Calculated properties

According to GGA-PBE, Co₉Cl in P4/nmm, tetragonal has a density of 7.18 g cm⁻³, a signed distance to the hull of all other phases (positive above) of 70 meV per atom, an E_coh of 4.68 eV/atom and a total density of states (TDOS) at EF of 1.03 per eV per atom. According to r²SCAN, BeLi₃F₅ in P2₁, monoclinic has a volume per atom of 10.3 Å³ per atom. When BaIF (P4/nmm) is measured, the density is 5.45 g/cm³ (Eu-doped). According to HSEsol, matlockite-type BaIF in P4/nmm, tetragonal has a computed direct gap Eg^dir of 4.80 eV and a density of 5.60 g cm⁻³. At the r²SCAN level, BiCeBaNaO₆ in F4̄3m, cubic shows a density of 6.35 g cm⁻³, a signed distance to the hull of all other phases (positive above) of 77 meV per atom and an E_coh of 4.98 eV/atom. At the r²SCAN level, EuPdP in P63/mmc shows a volume per atom of 20.6 Å³ per atom. At the r2SCAN+U level, VCrLiF₆ in P4₂nm, tetragonal shows a ΔEf of -3.09 eV/atom. At the r2SCAN+U level, Gd2Ge2WSiO12 in C2 shows a ΔEf of -2.73 eV/atom. At the DD-r2SCANH with spin-orbit coupling level, AlInAg₂Se₄ in I4̄, tetragonal shows an excess of the smallest direct bandgap over the fundamental bandgap at the DD-r2SCANH level of 0.00 eV. At the the Bethe-Salpeter equation (on r2SCAN's bands) level, AuAgF₄ in I4/mcm, tetragonal shows a Bethe-Salpeter binding energy Eb of the first singlet exciton of 2.114 eV, an energy of the first bright exciton relative to the lowest singlet exciton of 1156 meV, a total oscillator strength per unit volume of the lowest-energy bright exciton of 0.16 per nm³, an oscillator strength f of the lowest-energy bright exciton, maximized over light polarization of 0.2 per nm³ and a singlet–triplet energy gap ΔEST of 453.1 meV. In the lab, ThOTe (PbFCl type, P4/nmm) shows a density of 9.72 g/cm³ (X-ray density, X-ray diffraction). According to r2SCAN+rVV10, ThOTe in R3̄m, rhombohedral has a density of 8.12 g cm⁻³ and an E_coh of 6.59 eV/atom. At the GGA-PBE level, HgAgF₈ in C2/m, monoclinic shows a magnetization M of 0.00 Bohr magnetons per atom. At the r²SCAN level, Ni₂Co₂MgY in Imm2, orthorhombic shows a ΔEf of -0.19 eV/atom. According to GGA-PBE, Gd₂S₃ in P4₂/nmc, tetragonal has a magnetization M of 0.00 Bohr magnetons per atom. At the optB86b-vdW level, BiHgOSF in P4/nmm shows a magnetization M of 0.00 Bohr magnetons per atom. According to r²SCAN, AlCuNi in P3̄m1, trigonal has a volume per atom of 11.7 Å³ per atom. At the r²SCAN level, YSeF in P63/mmc shows a ΔEf of -3.14 eV/atom. According to r²SCAN, CoCuNa₂F₆ in P2₁/c, monoclinic has a volume per atom of 11.5 Å³ per atom. According to GGA-PBE, WScC in P4/nmm, tetragonal has a ΔEf of 0.22 eV/atom. When MnVAs (P4/nmm) is measured, the volume is 14.97 Å³/atom (diffraction). According to r²SCAN, MnVAs in P4/nmm, tetragonal has a volume per atom of 14.9 Å³ per atom. According to HSE, CrLiS in F4̄3m, cubic has a maximum local magnetic moment of 3.86 μB and a spontaneous magnetization of 0.00 T. At the GGA-PBE level, LiAsF₆ in R3̄, rhombohedral shows a ΔEf of -2.37 eV/atom. According to r²SCAN, Bi₂O₂Te in I4/mmm, tetragonal has a computed direct gap Eg^dir of 1.42 eV. According to r2SCANh, MgSiN2 in R-3m has a magnetization M of 0.00 Bohr magnetons per atom. According to r²SCAN, Sr2MnReO6 in P21/c has a ΔEf of -2.50 eV/atom. According to r2SCAN+rVV10, Al₂AgTe₃Br in Cm, monoclinic has a volume per atom of 32.0 Å³ per atom. According to r2SCAN+U, Mn₄CaO₅ in R3̄m, rhombohedral has a density of 4.92 g cm⁻³ and a signed distance to the hull of all other phases (positive above) of 17 meV per atom. According to HSE, SrLi₂O₂ in P3̄m1, trigonal has a computed bandgap energy of 5.78 eV. At the r2SCAN+U level, CoNbCl6 in C2 shows a ΔEf of -1.32 eV/atom. In experiments on In2Pt (Fm-3m), the volume is 21.48 Å³/atom (diffraction). According to r²SCAN, fluorite-type In₂Pt (treated as non-magnetic) has a volume per atom of 21.9 Å³ per atom. At the r²SCAN level, Co₂Ba₃Si₂F₄ in I4/mmm, tetragonal shows a volume per atom of 19.7 Å³ per atom. At the r2SCAN+rVV10 level, MgBaTe₂ in P2₁/c, monoclinic shows a magnetization M of 0.00 Bohr magnetons per atom. At the r²SCAN level, cubic perovskite PdSrH₃ shows a ΔEf of -0.58 eV/atom.